Simulation summary

According to GGA-PBEsol, Cu₂ZnGeS₂Se₂ (space group Fmm2, no. 42) (remark: doubtful: the gap is so narrow that the bands may be crossed or inverted) has a theoretical band gap of 0.04 eV. Experiment gives Cu2ZnGeS2Se2 (alloy, I-4) a band gap of 1.69 eV (film, external quantum efficiency edge).
At the HSE level, RbCsAg₃AuP₂ (space group Cm, no. 8) shows a theoretical band gap of 1.59 eV.
At the TM level, ZrSnPt₆ (space group Fm3̄m, no. 225) shows a theoretical band gap of 0.00 eV.
At the GGA-PBEsol level, LaPdAuZn (space group R3m, no. 160) (on the lattice of LaPdCuZn) shows a theoretical band gap of 0.00 eV.
According to r²SCAN, Sb2S3 (space group P21/m) (on the lattice of Sb2Se3) has a theoretical band gap of 0.94 eV. Experimentally, unstrained Sb2S3 (Pnma) has a band gap of 1.7 eV (0 K).
At the HSE level, Na2HfTeO6 (space group R-3) shows a theoretical band gap of 4.96 eV.
According to r2SCAN+rVV10, body-centered cubic K has a theoretical band gap of 0.00 eV. When K (Im-3m) is measured, the band gap is 0 eV (a metal, no gap).
According to DFT-LDA, MgZnO2 (space group R-3m) has a theoretical band gap of 2.63 eV. As measured, Mg0.5Zn0.5O (alloy) has a band gap of 4.5 eV (film).
According to HSE, Cu₂ZnSnSe₃Te (space group Cm, no. 8) (+2.4% biaxial strain in the (001) plane, other dimensions held) (remark: doubtful) has a theoretical band gap of 0.49 eV.
According to HSEsol, Na₂AuCl (space group Fm3̄m, no. 225) has a theoretical band gap of 2.00 eV.
At the GGA-PBEsol level, ilmenite-type ZnGeO3 (space group R-3) shows a theoretical band gap of 2.37 eV.
At the GGA-PBEsol level, MgPb₃SnSe₅ (space group R3m, no. 160) shows a theoretical band gap of 0.00 eV.